cubic BaSnO3: calculated and measured properties

Lattice constant a
- calculated, r²SCAN+rVV10: 4.118 Å
- calculated, revPBE: 4.204 Å
- calculated, DFT-LDA: 4.089 Å
- calculated, LAK: 4.171 Å
- calculated, AM05: 4.127 Å
- calculated, optB88-vdW: 4.159 Å
- calculated, r2SCAN meta-GGA: 4.135 Å
- calculated, SCAN: 4.128 Å
- calculated, GGA-PBE: 4.181 Å
- calculated, PBE+D3: 4.149 Å
- calculated, GGA-PBEsol: 4.125 Å
- calculated, PBE0: 4.121 Å
- calculated, r²SCANh: 4.118 Å
- calculated, HSE06 hybrid DFT: 4.121 Å
- experiment: 4.101 Å (cubic perovskite, powder, X-ray diffraction)
- experiment: 4.117 Å (cubic)
- experiment: 4.12 Å (perovskite)
- experiment: 4.115 Å (cubic perovskite)

Poisson's ratio
- calculated, PBE0: 0.237
- calculated, DFT-LDA: 0.24
- calculated, BLYP: 0.222
- calculated, PW91: 0.228
- calculated, GGA-PBE: 0.227
- calculated, r2SCAN meta-GGA: 0.233
- calculated, vdW-DF-cx: 0.232
- calculated, r²SCAN+D3: 0.234
- calculated, RPBE+D3: 0.221
- calculated, GGA-PBEsol: 0.235
- calculated, optB88-vdW: 0.206
- calculated, WC: 0.22
- calculated, r²SCAN0: 0.238
- calculated, revPBE+D3: 0.225
- experiment: 0.22 (ceramic, 298 K, 95% dense, derived from measured E and G)
- experiment: 0.221 (polycrystal, 95% dense, ultrasonic pulse-echo)

Density
- calculated, r²SCANh: 7.23 g/cm³
- calculated, HSEsol: 7.39 g/cm³
- calculated, DFT-LDA: 7.327 g/cm³
- calculated, HSE06 hybrid DFT: 7.21 g/cm³
- calculated, r2SCAN meta-GGA: 7.16 g/cm³
- calculated, r²SCAN+rVV10: 7.23 g/cm³
- calculated, B3LYP: 6.98 g/cm³
- calculated, GGA-PBE: 6.904 g/cm³
- calculated, GGA-PBEsol: 7.193 g/cm³
- calculated, PBE0: 7.22 g/cm³
- calculated, r²SCAN0: 7.32 g/cm³
- experiment: 7.232 g/cm³ (perovskite type, X-ray cell volume)
- experiment: 7.23 g/cm³ (cubic perovskite, calculated from measured lattice constant)
- experiment: 7.238 g/cm³